First-principles data

1. ZnCdMg2Se4(010) surface [Cm, #8], 8.3 Å thick: DFT-LDA computed electronic band gap 2.2 eV
2. Nb2Zr3N5(100) surface [C2/m, #12], 4.6 Å thick: hybrid DFT (HSE06) computed electronic band gap 0.0 eV
3. Bi4STe4Se [Cm, #8]: HSE06+D3 computed electronic band gap 0.9 eV
4. NaAsS2(100) surface [C2/c, #15], 13.2 Å thick: DFT (PBEsol) computed electronic band gap 1.2 eV [measured: bulk NaAsS2 (P21/c): band gap = 2.23 eV]